Calculations on C2H6Se6 (space group P21/c) with DFT-LDA (remark: doubtful: it includes the strain energy of another functional's geometry) yield a formation energy of 0.2 eV per atom.
Calculations on KH3NBr (space group P21) with PBEsol+D3(BJ) (remark: doubtful: it includes the strain energy of another functional's geometry) yield a formation energy of -0.9 eV per atom.
Calculations on YCoF5 (space group C2/c) with r2SCAN meta-GGA yield a formation energy of -3.5 eV per atom.
With DFT-LDA, we obtain for Cd3STe2 (space group P1) (remark: doubtful: it includes the strain energy of another functional's geometry) a formation energy of -0.3 eV per atom.
With SG4, we obtain for YTiAu6 (space group P1) (ordering with P1 symmetry, 67% of pairs unlike) (remark: doubtful: it includes the strain energy of another functional's geometry) a formation energy of -0.5 eV per atom.
With DFT-LDA, we obtain for Nb6FeSn2 (space group P-62m) (remark: doubtful: it includes the strain energy of another functional's geometry) a formation energy of -0.1 eV per atom.
Calculations on AgAu3Bi4O8 (space group Imm2) with DFT-LDA (remark: doubtful: it includes the strain energy of another functional's geometry) yield a formation energy of -0.9 eV per atom.
With PET-OMAD-S (machine-learned potential), we obtain for MoIr (space group Pm-3m) a formation energy of 0.3 eV per atom.
Calculations on CaH2 (space group P42/mnm) with r2SCAN+D3(BJ) yield a formation energy of -0.6 eV per atom. Experiment gives CaH2 (Pnma) a formation enthalpy of -181 kJ/mol.
Calculations on Ni8As2P (space group C2/m) with HSE06 hybrid DFT (remark: doubtful: it includes the strain energy of another functional's geometry) yield a formation energy of -0.3 eV per atom.
Calculations on Pt2Cu3 (space group R-3m) with r2SCAN meta-GGA yield a formation energy of -0.1 eV per atom.
With rev-vdW-DF2, we obtain for Ga5B2N5P2 (space group R3m) a formation energy of 0.0 eV per atom.
With MACE-MPA-0 (machine-learned potential), we obtain for AgCu2AsTe3S (space group Cm) a formation energy of -0.1 eV per atom.
With r2SCAN meta-GGA, we obtain for Zr4C2AsO (space group R-3m) a formation energy of -1.5 eV per atom.
Calculations on Ta3Zr3VBi2 (space group P-62m) with AM05 (remark: doubtful: it includes the strain energy of another functional's geometry) yield a formation energy of 0.0 eV per atom.
With vdW-DF-cx, we obtain for Ti3S5Te (space group P31m) a formation energy of -1.4 eV per atom.
With MS0, we obtain for UMn2Ge2 (space group I4/mmm) (remark: doubtful: it includes the strain energy of another functional's geometry) a formation energy of -0.1 eV per atom.
With PET-OMat-S (machine-learned potential), we obtain for TaCu5 (space group P-62m) a formation energy of 0.1 eV per atom.
With WC, we obtain for La2Au2AlInGa4 (space group Pmm2) a formation energy of -0.7 eV per atom.
Calculations on Hf2CAs (space group P63/mmc) with TPSS yield a formation energy of -1.1 eV per atom.
With MACE-MPA-0+D3(BJ) (machine-learned potential), we obtain for MgZnO2 (space group Pm) a formation energy of -2.2 eV per atom.
Calculations on Zn4Sn2Te3Se3 (space group C2/m) with BEEF-vdW yield a formation energy of -0.3 eV per atom.
With MACE-MPA-0 (machine-learned potential), we obtain for YSO (space group Cm) a formation energy of -2.4 eV per atom.
Calculations on Tl2CuCl2Br2 (space group I4/mmm) with MACE-MPA-0 (machine-learned potential) yield a formation energy of -0.8 eV per atom.
With DFT (PBEsol), we obtain for CdAl2C (space group P63/mmc) a formation energy of 0.0 eV per atom.
Calculations on CaCuZnGe2 (space group I-4m2) with DFT (PBEsol) yield a formation energy of -0.4 eV per atom.
Calculations on Ba2MgCd4Al3 (space group P-4m2) with r2SCAN meta-GGA yield a formation energy of -0.2 eV per atom.
With HSE06 hybrid DFT, we obtain for ScAgNiGa (space group P63mc) (remark: doubtful: it includes the strain energy of another functional's geometry) a formation energy of -0.4 eV per atom.
With DFT (PBEsol), we obtain for Hf3Ru2Ni (space group I4/mmm) (ordering with I4/mmm symmetry, 56% of pairs unlike) a formation energy of -0.6 eV per atom.
Calculations on Ir5Co7 (space group P3m1) with AM05 (remark: not the ground state; doubtful: it includes the strain energy of another functional's geometry) yield a formation energy of 0.1 eV per atom.
With r2SCAN meta-GGA, we obtain for RuPd3Pt2Si3 (space group Amm2) a formation energy of -0.6 eV per atom.
Calculations on HgZnTe2 (space group P63mc) with DFT-LDA yield a formation energy of -0.3 eV per atom.